Computed values

compound  space group  experiment  functional  V/N [Å³ per atom]
Ba2VOF6  Cc, No. 9  -  r2SCAN+U  15.3
Sr6Mg7H26  C2/m, No. 12  -  r2SCAN  11.8
LuCuO2  P63/mmc, No. 194  -  r2SCAN  14.5
Zn4In2O7  P63/mmc, No. 194  -  r2SCAN  12.6
K3Al2As3  P21/m, No. 11  volume = 27.73 Å³/atom (293 K, diffraction)  r2SCAN+rVV10  27.2
1T-vanadium dichloride  -  -  r2SCAN+U+rVV10  21.5
Li8TaO6  P-1  -  r2SCAN  8.6
CaAgInF6  P42nm, No. 102  -  r2SCAN  15.8
BaAl2(P2O7)2  P-1  -  r2SCAN  12.7
Ba2InO3Br  P4/nmm, No. 129  -  r2SCAN  20.2
YNi4As2  P42/mnm, No. 136  -  r2SCAN  13.9
NaInS2  R-3m, No. 166  volume = 20.76 Å³/atom (diffraction)  r2SCAN  21.0
Ca3IrN3  Cmcm, No. 63  -  r2SCAN  15.5
ZnGaPS  R3m, No. 160  -  r2SCAN  20.0
doubly ordered perovskite NaYNiWO6  -  volume = 11.32 Å³/atom (300 K, diffraction)  r2SCAN+U  11.3
Pd(SeO3)2  P21/c, No. 14  -  r2SCAN  14.4